In experiments on InN (F-43m), the highest zone-centre phonon is 457 cm⁻¹ (film, Raman scattering). With PET-MAD-S 1.6+D3(BJ) (machine-learned potential), we obtain for InN (-2.25% biaxial strain in the (10-10) plane, other dimensions held) (remark: without LO-TO splitting) a highest zone-center phonon frequency of 612 cm-1.
With SevenNet-l3i5 (machine-learned potential), we obtain for AgOSSc (No. 119) (remark: without LO-TO splitting) a highest zone-center phonon frequency of 422 cm-1.
With DFT-PBE, we obtain for C2LaNb (No. 123) (remark: without LO-TO splitting) a highest zone-center phonon frequency of 575 cm-1.
Calculations on CdBeSeTe (P3m1) with DFT-PBE (remark: without LO-TO splitting) yield a highest zone-center phonon frequency of 485 cm-1.
Calculations on Cu2InGaO4 (P-3m1) with SevenNet-0 (machine-learned potential) (remark: without LO-TO splitting) yield a highest zone-center phonon frequency of 719 cm-1.
With PET-OMat-S (machine-learned potential), we obtain for Co3Fe4Ni (No. 229) (remark: without LO-TO splitting) a highest zone-center phonon frequency of 283 cm-1.
Calculations on KS2Y (No. 166) (+1.5% biaxial strain in the (0001) plane) with DFT-PBE (remark: without LO-TO splitting) yield a highest zone-center phonon frequency of 257 cm-1.
Calculations on NiTiSb (F-43m) (on the lattice of NiMnSb) with PET-OMat-S (machine-learned potential) (remark: without LO-TO splitting) yield a highest zone-center phonon frequency of 231 cm-1.
In experiments on unstrained GaN (P63mc), the highest zone-centre phonon is 692 cm⁻¹ (300 K, inelastic x-ray scattering). With Stillinger-Weber (force field), we obtain for wurtzite GaN (P63mc) (-3% biaxial strain in the (11-20) plane) (remark: without LO-TO splitting) a highest zone-center phonon frequency of 895 cm-1.
Calculations on Cd2SeTe (No. 156) (+3% biaxial strain in the (0001) plane) with bond-order (force field) (remark: without LO-TO splitting) yield a highest zone-center phonon frequency of 206 cm-1.
With DFT-PBEsol, we obtain for CdS3SeZn3 (No. 160) (+3% biaxial strain in the (0001) plane) (remark: without LO-TO splitting) a highest zone-center phonon frequency of 286 cm-1.
With PET-OMat-S (machine-learned potential), we obtain for Au3PdSn4 (No. 10) (remark: without LO-TO splitting) a highest zone-center phonon frequency of 182 cm-1.
Calculations on Al2InN4Y (No. 119) with MACE-MPA-0 (machine-learned potential) (remark: without LO-TO splitting) yield a highest zone-center phonon frequency of 612 cm-1.
With PBE+D3(BJ), we obtain for ClLiO2S2 (No. 44) (remark: without LO-TO splitting) a highest zone-center phonon frequency of 904 cm-1.
With DFT-PBEsol, we obtain for InGaAs2 (P3m1) (on the lattice of InGaSb2) (remark: without LO-TO splitting) a highest zone-center phonon frequency of 179 cm-1.
Calculations on L10 CoNi (at 5 GPa) with MEAM (force field) (remark: without LO-TO splitting) yield a highest zone-center phonon frequency of 322 cm-1.
Experimentally, unstrained BaO3Ti (P4mm) has a highest zone-centre phonon of 515 cm⁻¹ (single crystal, Raman). Calculations on tetragonal perovskite BaO3Ti (+0.5% biaxial strain in the (100) plane) with DFT-r2SCAN (remark: without LO-TO splitting) yield a highest zone-center phonon frequency of 560 cm-1.
With PET-OMat-S (machine-learned potential), we obtain for CdCo4Fe2Si (No. 166) (remark: without LO-TO splitting) a highest zone-center phonon frequency of 373 cm-1.
Calculations on a 2D sheet of Ga2SnTe4 with PET-OMat-S (machine-learned potential) (remark: without LO-TO splitting) yield a highest zone-center phonon frequency of 171 cm-1.
In the lab, CoPS3 (C2/m) shows a highest zone-centre phonon of 583.9 cm⁻¹ (single crystal, 295 K, Raman). Calculations on CoPS3 (No. 12) with rVV10 (remark: doubtful: differences from other cells or methods may come from unequal k-meshes, smearings or other settings; without LO-TO splitting) yield a highest zone-center phonon frequency of 505 cm-1.
With PET-MAD-S 1.6 (machine-learned potential), we obtain for Au3CsO2 (No. 164) (remark: doubtful: it relaxed to a cell whose proportions differ from the given one's by over 8%; without LO-TO splitting) a highest zone-center phonon frequency of 537 cm-1.
With PBE+D3(BJ), we obtain for GaInS2 (No. 187) (+3% uniaxial strain along [0001]) (remark: without LO-TO splitting) a highest zone-center phonon frequency of 333 cm-1.
With DFT-PBE, we obtain for Pb3Si (No. 160) (remark: without LO-TO splitting) a highest zone-center phonon frequency of 250 cm-1.
In experiments on NiS (R3m), the highest zone-centre phonon is 370 cm⁻¹ (Raman). Calculations on alpha-NiS (P63/mmc) with RPBE (remark: without LO-TO splitting) yield a highest zone-center phonon frequency of 283 cm-1.
Experimentally, unstrained O3SrTi (cubic perovskite, Pm-3m) has a highest zone-centre phonon of 546 cm⁻¹ (earlier experimental reports). Calculations on cubic perovskite O3SrTi (-1.2% uniaxial strain along [111]) with DFT (LDA) (remark: without LO-TO splitting) yield a highest zone-center phonon frequency of 570 cm-1.
In experiments on unstrained ZrSiS (tetragonal PbFCl-type, P4/nmm), the highest zone-centre phonon is 347 cm⁻¹ (single crystal, 300 K, Raman spectroscopy). Calculations on ZrSiS (P4/nmm) (-0.5% biaxial strain in the (001) plane) with MACE-MPA-0 (machine-learned potential) (remark: without LO-TO splitting) yield a highest zone-center phonon frequency of 335 cm-1.
As measured, unstrained O2Zr (monoclinic, P21/c) has a highest zone-centre phonon of 753 cm⁻¹ (powder, Raman spectroscopy). With DFT-PBE, we obtain for O2Zr (No. 29) (+1.6% uniaxial strain along [001], other dimensions held) (remark: without LO-TO splitting) a highest zone-center phonon frequency of 690 cm-1.
With DFT-PBEsol, we obtain for GaTa (No. 65) (remark: without LO-TO splitting) a highest zone-center phonon frequency of 244 cm-1.
With DFT-PBEsol, we obtain for HfSe4Zr (No. 119) (-1.5% uniaxial strain along [001]) (remark: without LO-TO splitting) a highest zone-center phonon frequency of 210 cm-1.
Calculations on LaYO3 (P-3m1) (+0.5% biaxial strain in the (10-10) plane) with DFT-r2SCAN (remark: without LO-TO splitting) yield a highest zone-center phonon frequency of 548 cm-1.
With EAM (force field), we obtain for Ti2Al3 (R-3m) (remark: without LO-TO splitting) a highest zone-center phonon frequency of 266 cm-1.
Calculations on cubic Br3CsPb (No. 221) (-1.6% uniaxial strain along [111]) with SevenNet-l3i5 (machine-learned potential) (remark: without LO-TO splitting) yield a highest zone-center phonon frequency of 76 cm-1.